Simulation summary

1. MoTe2 (space group P21/m), sheet, 1 layer: LDA work function 4.62 eV [measured: MoTe2 (1T' (monoclinic), P21/m): work function 4.5 eV (film, UPS)]
2. InGaAs2 (space group P3m1), (11-20) surface, 4.1 Å film: r²SCAN electron affinity 3.64 eV
3. BaSb₂O₆ (space group P3̄1m, trigonal), yttrium on the barium site (YBa), 1-in-6 replacement: GGA-PBE lattice constant a 5.415 Å, lattice constant c 5.629 Å, mean distance from the doped site to its 6 nearest neighbours 2.476 Å, change in volume per atom -2.759 %
4. β-GaSe (space group P63/mmc): HSE06@PBE theoretical band gap 1.60 eV [measured: band gap 2.01 eV (295 K, photoluminescence peak)]
5. Si₂CGe(110) surface (space group Pmc2₁, orthorhombic), film thickness 15.1 Å: GGA-PBE electron affinity 4.24 eV
6. Cs₂O (cesium oxide), slab model of the (112̄0) surface, thickness ≈ 8 Å, K substituted for the outermost Cs: HSE06@PBE ionization potential 3.00 eV
7. SnPbSi₃CGe₄ (space group Cm, monoclinic): GGA-PBE volume 22.3 Å³ per atom
8. AuAlC₂N₄ (space group C2/m, monoclinic): GGA-PBE lowest optical phonon at the zone centre (negative if imaginary) 105.1 cm⁻¹, mean electronic relative permittivity 4.850, long-wavelength refractive index (mean over directions) 2.202
9. InSe (indium selenide) (space group R3m, rhombohedral): GLLB-SC mean electron effective mass 0.10 electron masses [measured: electron mass 0.141 m_e (in the basal plane)]
10. TaNb₂Al₉ intermetallic (space group Immm, orthorhombic), (001) facet, film thickness 5.7 Å: WC (remark: doubtful: it includes the strain energy of another functional's geometry) surface energy 2.21 J/m²
11. MnCoSn2 (space group Fm-3m), (110) surface, 8.9 Å film: GGA-PBEsol (remark: not the ground state) work function 4.34 eV
12. MgZn₂Si₂GeP₆ (space group Cm, monoclinic): PBE+D3(BJ) (remark: doubtful: the average over energy may be far from the value at the Fermi level itself, and can even change the other way) density of states within about 0.4 eV of the Fermi level 0.199 states/eV per atom
13. TiNbRu₂ intermetallic (space group P4/mmm, tetragonal), (110) facet, film thickness 4.3 Å: AM05 work function 3.98 eV
14. ordered ZnS₀.₈Te₀.₂ (space group I4̄m2, tetragonal): r²SCAN formation energy -0.87 eV per atom
15. ordered Hg₀.₈Zn₀.₂Se (space group Cm, monoclinic), neutral vacancy on the selenium sublattice (VSe) (site 3 of 5), 30-atom supercell, referenced to the pure elements: GGA-PBEsol formation energy 1.54 eV
16. SrTiGeO₅ (space group P2₁/c, monoclinic): HSE06+D3(BJ)-ATM theoretical widest gap near the Fermi level 4.588 eV, theoretical gap between filled and empty levels 4.588 eV